Calculated properties

Mg2Si in Pnma, Ba substituting for Mg (12-fold site), 1 in 16 / rev-vdW-DF2 (remark: doubtful: it includes the strain energy of another functional's geometry) / substitution energy: 0.4 eV
Co2La5Sn in #69 / HSE12s / density of states within about 0.4 eV of the Fermi level: 0.819 states/eV per atom
CaIn9La2 in #123, neutral In monovacancy (site 2 of 4), supercell size: 24 atoms, reference: pure elements / PET-OMat-S (machine-learned potential) / defect formation energy: 1.3 eV
Al8NiSc2 in #123, Zr substituting for Sc, site fraction 1/8 / HSE12 / density of states within about 0.4 eV of the Fermi level: 0.244 states/eV per atom
In3Se2S2 in C2/m / PBEsol / volume: 23 Å³/atom
YCoAl2 in Cmcm, (001) surface, 10.5 Å film / PBEsol / work function: 4.0 eV
alpha-germanium selenide, Fe substituting for Ge, site fraction 1/16 / r2SCAN+rVV10 (remark: doubtful: two programs disagree under rVV10) / substitution energy: 0.7 eV
Al2Ru in #139, Ag substituting for Al, site fraction 1/18 / r2SCAN / lattice constant a: 3.109 Å / lattice constant c: 8.608 Å / mean distance from the doped site to its 14 nearest neighbours: 2.832 Å / change in volume per atom: 1.166 %
CrGa2Ir (110) in #225, 6.4 Å thick film / LDA (remark: doubtful: it includes the strain energy of another functional's geometry) / surface energy: 1.7 J/m2
TiV5 in C2/m, (110) surface, 14.5 Å film / HSEsol / density of states within about 0.2 eV of the Fermi level: 0.897 states/eV per atom
Au2LaNi (110) in #63, 11.5 Å thick film / r2SCAN+rVV10 / density of states within about 0.2 eV of the Fermi level: 0.544 states/eV per atom
barium indate in #12 / DD-RSH-CAM / calculated band gap: 4.3 eV; vs lab value: Ba2In2O5 (Ima2): optical gap 2.94 eV (at an unstated temperature, by diffuse reflectance spectroscopy, on a polycrystal)